Simulation summary

crystal, symmetry, case, theory, calculated direct band gap [eV], lab value
RbNaMgO2, -, "(001) film, about 9 Å thick (on the ordered crystal's own axes), with Tl for the outermost Rb", DFT-r2SCAN, 2.377, -
InGaSeTe, #156, "nanosheet, thickness 1 layer", PBEsol+D3, 0.589, -
Mg₂ZnTe₃, #9, -, DFT-HSE06, 2.850, -
SrTe(101̄0) surface, #194, film thickness 11.9 Å, GW (G0W0 from r²SCAN), 3.601, bulk SrTe (Fm-3m): smallest direct gap 3.6 eV (optical spectroscopy)